We ran HSE on cubic Cl3CsPb (#221) and found that its formation energy per atom is -1.6 eV per atom.

When RhSn2 (#140) is calculated with HSE06+D3, the mean atomic volume is 19 Å³/atom. As measured, it has a volume of 19.25 Å³/atom (diffraction).

We ran r2SCAN+rVV10 on AuCdCsS2 (#67) and found that its formation energy per atom is -0.9 eV per atom.

We ran B3LYP on MgAgAs-type HfNiSn and found that its bulk modulus is 126 GPa.

When forsterite (Mg2SiO4) (Pnma) is calculated with MS2, the formation energy per atom is -2.9 eV per atom. As measured, it has a formation enthalpy of -2174 kJ/mol, or -3.2189 eV/atom (298 K).

When rock-salt RbBr (Fm-3m) is calculated with r²SCAN, the high-frequency dielectric constant ε_∞ is 2.41. Measurements on RbBr (Fm-3m) find an electronic permittivity of 2.33.

When Ruddlesden-Popper O4Sr2Ti (#139) is calculated with MACE-MPA-0 (a learned potential that was trained on PBE), at its own relaxed structure and not DFT's, the formation energy per atom is -3.0 eV per atom. In the lab, it shows a formation enthalpy of -2309.2 kJ/mol (298 K).

We ran r²SCAN on BaF4Fe (#36) and found that its lattice parameter a is 4.303 Å, its b-axis lattice constant is 14.834 Å and its unit-cell edge length c is 5.686 Å. As measured, it has a = 4.24 Å (on the paper's own axes).

When O8Te3Zr (#206) is calculated with r2SCAN, corrected for spin-orbit coupling, the formation energy per atom is -1.7 eV per atom.

When Ag5CsTe3 (#136) is calculated with SCAN, the lattice parameter a is 14.671 Å and the unit-cell edge length c is 4.555 Å. As measured, Ag5CsTe3 (P42/mnm) has a = 14.67, c = 4.6 Å.

We ran optB88-vdW on EuO4P (#14) and found that its mean atomic volume is 12 Å³/atom. In the lab, it shows a volume of 11.73 Å³/atom (diffraction).

When SSeZr (#156) is calculated with GGA-PBEsol, the lattice parameter a is 3.682 Å and the unit-cell edge length c is 6.025 Å.

We ran HSEsol on Bi4Pb7Se13 (#12) and found that its lattice parameter a is 13.978 Å, its b-axis lattice constant is 4.196 Å, its unit-cell edge length c is 23.470 Å and its lattice angle β is 96.71 °. As measured, it has a = 13.991, b = 4.262, c = 23.432 Å (300 K, on the paper's own axes).

We ran rVV10 on AsSe3Tl3 (#160) and found that its calculated electronic band gap is 0.5 eV. In the lab, it shows a band gap of 1.3 eV.

We ran HISS on marcasite-type OsP2 (on the r2SCAN structure) and found that its calculated min. direct gap is 2.12 eV.

When Th3P4-type La3Se4 is calculated with r2SCANh, the formation energy per atom is -2.4 eV per atom. In the lab, it shows a formation enthalpy of -1340 kJ/mol (298 K).